| compound | space group | case | theory | remark | result | expt. |
|---|---|---|---|---|---|---|
| ordered Mg0.75Zn0.25O | R-3m | uniaxially strained by -1.6% along [1-100] | HSE06 | - | theoretical electronic band gap 5.19 eV | - |
| Rb2K2CdSb2 | R-3m | - | r²SCAN | without LO-TO splitting | highest-frequency Γ mode without LO–TO splitting 217 cm^-1 | - |
| ordered CsNa0.5Li0.5MnTe2 | C222 | - | HSE06 | not the ground state | ΔH_f -1.05 eV per atom | - |
| CaNi2Zn2 | I4/mmm | - | HSE06 | - | theoretical electronic band gap 0.00 eV | - |
| InGaPSb | R3m | +2.4% uniaxial strain along [0001] | PET-OMat-S (machine-learned potential) | - | E_strained − E_unstrained 4.152 meV per atom; tension-positive uniaxial stress 1.952 GPa | - |
| Zn3S2Te | I-4m2 | - | PBEsol | - | ΔH_f -0.62 eV per atom | - |
| YLu2F3Br6 | C2/m | - | CAM-B3LYP+SOC | - | theoretical E_g (direct) 8.083 eV | - |
| Ta2NbGa2 | P4/mbm | - | PET-OMAD-S (machine-learned potential) | - | Hill shear modulus 101.3 GPa; E_Hill 255.6 GPa; second-order elastic constant C11 294.6 GPa; second-order elastic constant C12 132.2 GPa; second-order elastic constant C13 121.0 GPa; second-order elastic constant C33 270.6 GPa | - |
| Zr3N4 | Pnma | - | r²SCAN | - | atomic volume 12.4 Å³ per atom | Zr3N4 (I-43d): volume = 10.94 Å³/atom (diffraction) |
| BaCdOPo | P63mc | +2.25% (10-10) biaxial strain | r2SCAN+D3(BJ)-ATM | doubtful | ⟨ε_∞⟩ 6.446; long-wavelength refractive index n_∞ averaged over polarisation directions 2.539 | - |
| MgYAuGa | F-43m | uniaxially strained by +1% along [110] | HSE06 | without LO-TO splitting | highest-frequency Γ mode without LO–TO splitting 212 cm^-1 | - |
| Zr2AgAl3 | R-3m | - | PET-OMat-S (machine-learned potential) | without LO-TO splitting | highest-frequency Γ mode without LO–TO splitting 437 cm^-1 | - |
| TiSiO4 | Cmmm | - | r²SCAN | - | atomic volume 9.1 Å³ per atom | - |
| MoSbF6 | R-3 | - | PBEsol+SOC | - | highest spin moment of any atom 2.525 μB; magnitude of the largest atomic orbital magnetic moment 0.091 μB | - |
| LaAuAl | P-62m | - | MN12-L | - | electronic density of states near the Fermi level (within about 0.2 eV) 0.446 states/eV per atom | - |
| Mg2AgInSe4 | I-42m | under an applied pressure of 1 GPa | PBEsol | - | theoretical electronic band gap 1.14 eV | - |